Q: What does PET-OMat-S (machine-learned potential) give for Fe1 Mn1 Ta2 [P4/mmm, No. 123]?
A: The ΔE_f is -0.22 eV atom⁻¹.

Q: What does DFT-PBEsol give for Mg1 O6 Zn5 [R3, No. 146] (biaxial ε_∥ = -3%, (10-10) plane)?
A: The average volume per atom is 11.6 Å3/atom.

Task: estimate the PET-MAD-S 1.6 (machine-learned potential) result for ZnTe (zinc telluride) [P63mc, No. 186] (remark: without LO-TO splitting).
Answer: top zone-centre optical mode 196 1/cm
When ZnTe (F-43m) is measured, the highest zone-centre phonon is 176.8 cm⁻¹ (inelastic neutron scattering at room temperature).

Task: estimate the DFT-PBEsol result for wurtzite InN [P63mc] (-0.5% uniaxial strain along [0001]).
Answer: average volume per atom 15.4 Å3/atom
Experiment gives unstrained InN (P63mc) a volume of 15.39 Å³/atom (diffraction).

Task: estimate the DFT (r2SCAN) result for C1 N1 Zr2 [R-3m, No. 166] (biaxial ε_∥ = +0.75%, (0001) plane).
Answer: D(E) averaged from about 0.2 eV below to about 0.2 eV above E_F 0.238 states/eV per atom and ⟨v_F⟩ 8.593 10⁵ m/s

Q: What does DFT (LDA) give for Ge1 O2 Pb1 [P4/nmm, No. 129] (remark: doubtful: it includes the strain energy of another functional's geometry)?
A: The ΔE_f is -1.25 eV atom⁻¹.

Q: What does DFT-PBEsol give for Ga3AlN4 [Pm] (+2.4% uniaxial strain along [010])?
A: The a-axis length is 5.120 Å, the b is 3.240 Å, the c-axis length is 5.434 Å, the density ρ is 5.382 g cm⁻³, the mean nearest-neighbour (NN) spacing is 1.924 Å and the shortest N–neighbor distance in the first coordination shell is 1.897 Å.

Q: What does SevenNet-0+D3(BJ) (machine-learned potential) give for Al2 Hf1 O6 Sr1 [Imm2, No. 44] (-4.5% [100] uniaxial strain, lateral dimensions fixed)?
A: The E(ε) − E(0) is 21.17 meV per atom and the applied uniaxial stress (σ > 0 for tension) is -15.39 GPa.

Q: What does DFT-PBEsol give for Sr4MgTi3O10 [I4/mmm]?
A: The average volume per atom is 12.8 Å3/atom.

Q: What does DFT (LDA) give for Ge1 Sc2 Se1 Te3 [Imm2, No. 44] (uniaxial [010] strain of -1.5%)?
A: The average volume per atom is 25.4 Å3/atom.

Q: What does MACE-MPA-0 (machine-learned potential) give for YAlO3 [R32] (+1.2% uniaxial strain along [1-100])?
A: The E(ε) − E(0) is 1.133 meV per atom and the applied uniaxial stress (σ > 0 for tension) is 2.570 GPa.

Q: What does DFT-PBEsol give for Ca2 Nb1 O6 Sn1 [I4/m, No. 87] (at 7.5 gigapascals)?
A: The average volume per atom is 12.1 Å3/atom.

Task: estimate the DFT-PBEsol result for Mn2CoPdGe2 [P-6m2].
Answer: ΔE_f -0.18 eV atom⁻¹

Task: estimate the DFT-PBE result for Al1 Cu2 Ga1 O4 [P-3m1, No. 164] (with the lattice vectors of Cu2InAlO4).
Answer: conduction-band effective mass 0.48 m_0

Task: estimate the DFT (LDA) result for FeB-type hafnium monosilicide [Pnma, No. 62] (shear strain of +1.5% between the [010] and [100] directions).
Answer: calculated energy band gap 0.00 eV

Q: What does DFT (LDA) give for Ru2Ir [C2/c]?
A: The D(E) averaged from about 0.2 eV below to about 0.2 eV above E_F is 0.763 states/eV per atom.